Simulation summary

tetragonal Ni3PdPt4Pb4 (I4mm), +3% (100) biaxial strain; r2SCAN; relative change in the (100) interplanar spacing -4.696 %
cubic ordered MgCd0.25Hg0.75LaIn (P-43m), lattice parameters set to Mg4La4Zn3CdIn4 values; r2SCAN (remark: doubtful: differences from other cells or methods may come from unequal k-meshes, smearings or other settings); isotropic shear modulus μ (Hill approximation) 16.45 GPa; Young's modulus (Voigt–Reuss–Hill average) 45.52 GPa; elastic constant C11 81.60 GPa; elastic constant C12 57.06 GPa; elastic constant C44 20.02 GPa
Sr2CuInO3S (P4/nmm); MACE-MPA-0 (machine-learned potential); wavenumber of the lowest-lying optical phonon at the Brillouin zone centre (negative if imaginary) -69.89 1/cm
PaRu2In (Fm-3m), +1.6% biaxial strain in the (001) plane, other dimensions held; rVV10; theoretical bandgap energy 0.00 eV
orthorhombic Cr3B4 (Immm), at p = 4 GPa; PBEsol; density of electronic states g(E) within roughly 0.2 eV on either side of the Fermi level 0.631 states/eV per atom
tetragonal Pb2ZnSnTe4 (P4/mmm), at p = 1 GPa; r2SCAN; density of electronic states g(E) within roughly 0.2 eV on either side of the Fermi level 0.146 states/eV per atom
hexagonal Fe3Sn (P63/mmc); r2SCAN; atomic volume 14.2 Å^3/atom [expt.: volume 13.98 Å³/atom (diffraction)]
rhombohedral Ti4IrNi3 (R-3m), +1.6% (0001) biaxial strain, out-of-plane dimension fixed; PET-OMat-S (machine-learned potential); strain energy Es 8.181 meV per atom; average in-plane stress (tensile positive) 5.664 GPa
Cd2SeTe (Pmn21); PET-MAD-S 1.6+D3(BJ) (machine-learned potential); atomic volume 31.3 Å^3/atom
orthorhombic Sr4Rh3P (Pmm2); PBEsol (remark: without LO-TO splitting); maximum zone-center phonon frequency (no LO-TO splitting) 336 1/cm
tetragonal ordered CuIn0.5Ga0.5S2 (I-42m); HSEsol; theoretical bandgap energy 1.36 eV
tetragonal YOF, lattice parameters set to PuOF values; PBEsol; theoretical minimum direct band gap 4.963 eV [expt.: unstrained YOF (R-3m): band gap 7.2 eV (powder)]
hcp Pd; BLYP (remark: without LO-TO splitting); maximum zone-center phonon frequency (no LO-TO splitting) 180 1/cm
hexagonal W2AlC (P63/mmc); optB86b-vdW; density of electronic states g(E) within roughly 0.2 eV on either side of the Fermi level 0.644 states/eV per atom
rhombohedral B2Al5As4Bi3 (R3m), at p = 2 GPa; SCAN+rVV10; theoretical bandgap energy 0.00 eV
CsScZnF6 (P312); SevenNet-0 (machine-learned potential); formation energy from the elements -3.15 eV per atom
triclinic InSeO3F (P-1); MS-B86bl; theoretical minimum direct band gap 3.669 eV
monoclinic NaMg2AlSeS3 (Cm), +1% (010) biaxial strain; HSE06; unit-cell parameter a 8.587 Å; lattice parameter b 8.479 Å; lattice parameter c 6.701 Å; ρ_calc 2.391 g/cm³; mean nearest-neighbour distance 2.382 Å; min. Se–1NN distance 2.385 Å
tetragonal SrMoAsO2 (P4/mmm); LDA; density of electronic states g(E) within roughly 0.2 eV on either side of the Fermi level 0.365 states/eV per atom
cubic Cs2ScAgF6 (Fm-3m); r2SCAN; atomic volume 18.1 Å^3/atom
monoclinic PbHgSeTe (P2/m); optPBE-vdW; density of electronic states g(E) within roughly 0.2 eV on either side of the Fermi level 0.282 states/eV per atom
trigonal Fe3Co3Pt4 (P3m1); MACE-MPA-0 (machine-learned potential); bulk modulus B 200 GPa
monoclinic SrN6 (P21/m); PBEsol; θD^el 326.6 K
monoclinic ordered Sn0.5Ge0.5 (C2/m), -3.6% (010) biaxial strain; r2SCAN; atomic volume 21.8 Å^3/atom